| crystal | symmetry | case | theory | result | expt. |
|---|---|---|---|---|---|
| Fe4 Ge1 Si3 | Im3̄m, #229 | - | hybrid DFT (HSE06) | volume per atom 10.3 Å³ per atom | - |
| Al3 Pd5 | Cmmm, #65 | lattice fixed to that of Ni₅Al₃ | rMS-RPBEl | computed energy band gap 0.00 eV | - |
| Al3 In2 P5 | I4̄m2, #119 | - | DFT (r2SCAN) | formation energy per atom -0.58 eV/atom | - |
| As1 Ca4 O1 Sb1 | I4mm, #107 | - | DFT (r2SCAN) | length of lattice vector a 4.593 angstrom; cell parameter along the c axis 16.13 angstrom; theoretical density 3.641 g/cm³; mean NN distance 2.621 angstrom | - |
| delafossite PdCoO₂ | - | under 2.5 GPa pressure | DFT (r2SCAN) | length of lattice vector a 2.813 angstrom; cell parameter along the c axis 17.72 angstrom; theoretical density 8.097 g/cm³; mean NN distance 1.913 angstrom; minimum first-shell coordination distance d_min of O 1.887 angstrom; largest O–ligand distance in the first coordination shell 1.993 angstrom | PdCoO2 (delafossite 3R, R-3m) at ambient pressure: a = 2.831, c = 17.746 Å (hexagonal setting, powder X-ray diffraction) |
| Ta4Pd3Pt3 | Cmmm | - | r2SCAN+SOC | density of electronic states g(E) within roughly 0.4 eV on either side of the Fermi level 0.645 states/eV per atom; mixing enthalpy with respect to I4/mmm Ta₂Pd₃ and I4/mmm Ta₂Pt₃ -13.00 meV/atom | - |
| Hf3ZrCN3 | Pm-3m | - | DFT (r2SCAN) | density of electronic states g(E) within roughly 0.2 eV on either side of the Fermi level 0.269 states/eV per atom | - |
| Fe1 Ta2 V3 | R3̄m, #166 | - | HSE12s | volume per atom 14.1 Å³ per atom | - |
| Bi4 S1 Se5 | C2/m, #12 | - | DFT (r2SCAN) | conduction-band effective mass 0.19 m_e | - |
| S4 Se1 Zn5 | I4̄, #82 | - | PET-OMAD-S (machine-learned potential) | formation energy per atom -0.79 eV/atom | - |
| Be3MgS3Se | P3m1 | - | DFT (PBEsol) | lowest optical-branch frequency at the BZ center (negative for an imaginary mode) 70.18 1/cm; ε∞ (isotropic average) 5.295; direction-averaged n(0) 2.301; signed birefringence (nε − nω) 0.026 | - |
| gamma-InSe | R3m | -3% uniaxial strain along [1-100] | rVV10 | lowest optical-branch frequency at the BZ center (negative for an imaginary mode) 36.69 1/cm | - |
| orthorhombic lanthanum lutetium oxide | - | +2% biaxial strain parallel to (001) | ωB97X | computed minimum direct energy gap 11.34 eV | LaLuO3 (Pnma): optical gap 5.6 eV (at an unstated temperature, on a single crystal) |
| Al1 As1 Ga2 Sb2 | Imm2, #44 | - | mBEEF | directional harmonic mean hole mass ⟨1/mh*⟩⁻¹ 0.125 m_e | - |
| Mo1 Nb6 Sn1 | Pm3̄, #200 | - | PET-MAD-S 1.6 (machine-learned potential) | formation energy per atom -0.08 eV/atom | - |
| ScZrRuCo | P4mm | -1.2% biaxial strain in the (100) plane | hybrid DFT (HSE06) | density of electronic states g(E) within roughly 0.2 eV on either side of the Fermi level 0.259 states/eV per atom; E_strain 2.365 meV/atom; ⟨σ∥⟩ (tension positive) -3.599 GPa | - |